Formula; Space group; System; experiment; Theory; Result
RbO2; I4/mmm; -; -; PBE+D3; "single-crystal elastic constant C13 4.43 GPa; single-crystal elastic constant C33 49.97 GPa; single-crystal elastic constant C44 2.68 GPa; Poisson's ratio ν_H in the Hill approximation 0.327"
YGaN2; P3m1; -3% biaxial strain in the (0001) plane; -; PBEsol; "single-crystal elastic constant C13 111.5 GPa; single-crystal elastic constant C33 237.1 GPa; single-crystal elastic constant C44 10.24 GPa; strain energy 14.71 meV atom⁻¹; mean in-plane stress (negative in compression) -5.451 GPa; Poisson's ratio ν_H in the Hill approximation 0.407"
GaAlP2; P-4m2; -1% biaxial strain parallel to (001); -; PBEsol; "single-crystal elastic constant C13 66.17 GPa; single-crystal elastic constant C33 140.2 GPa; single-crystal elastic constant C44 62.68 GPa; strain energy 1.919 meV atom⁻¹; Poisson's ratio ν_H in the Hill approximation 0.269; speed of sound (longitudinal, polycrystalline) 6.889 km s⁻¹"
HfMoN2; P-6m2; -; -; r²SCAN; "single-crystal elastic constant C13 220.2 GPa; single-crystal elastic constant C33 458.1 GPa; single-crystal elastic constant C44 136.2 GPa; directionally averaged bare plasma frequency 3.594 eV; intraband plasma frequency ω_p (E ∥ ab) 3.815 eV; ω_p ∥ c 3.105 eV"
hexagonal close-packed lutecium; -; -; C13 28 GPa (hcp, single crystal, 300 K, adiabatic), C33 80.9 GPa (295 K, measured values compiled by Hearmon), C44 26.79 GPa (hcp, single crystal, 300 K), Poisson's ratio 0.261 (hcp, 300 K), longitudinal speed of sound 2.765 km/s (293 K), transverse speed of sound 1.574 km/s (293 K); PBEsol; "single-crystal elastic constant C13 23.96 GPa; single-crystal elastic constant C33 103.8 GPa; single-crystal elastic constant C44 34.06 GPa; Poisson's ratio ν_H in the Hill approximation 0.218; speed of sound (longitudinal, polycrystalline) 3.051 km s⁻¹; transverse wave speed c_T in a polycrystalline solid 1.833 km s⁻¹"
NiRuAl2; P4/mmm; -; -; r²SCAN; "single-crystal elastic constant C13 121.8 GPa; single-crystal elastic constant C33 350.6 GPa; single-crystal elastic constant C44 119.7 GPa; directionally averaged bare plasma frequency 5.015 eV; intraband plasma frequency ω_p (E ∥ ab) 5.212 eV; ω_p ∥ c 4.596 eV"
w-BN; P63mc; at 5 GPa; "BN (cubic, F-43m) at ambient pressure: Poisson's ratio 0.12; BN (wurtzite, P63mc) at ambient pressure: longitudinal speed of sound 16000 m/s (orientational average, inelastic X-ray scattering), transverse speed of sound 11450 m/s (orientational average, inelastic X-ray scattering)"; PBEsol; "single-crystal elastic constant C13 69.72 GPa; single-crystal elastic constant C33 1087 GPa; single-crystal elastic constant C44 338.4 GPa; Poisson's ratio ν_H in the Hill approximation 0.129; speed of sound (longitudinal, polycrystalline) 16.22 km s⁻¹; transverse wave speed c_T in a polycrystalline solid 10.59 km s⁻¹"
Ta2IrCu; I4/mmm; -; -; r²SCAN; "single-crystal elastic constant C13 194.8 GPa; single-crystal elastic constant C33 374.1 GPa; single-crystal elastic constant C44 123.9 GPa; directionally averaged bare plasma frequency 5.659 eV; intraband plasma frequency ω_p (E ∥ ab) 5.620 eV; ω_p ∥ c 5.735 eV"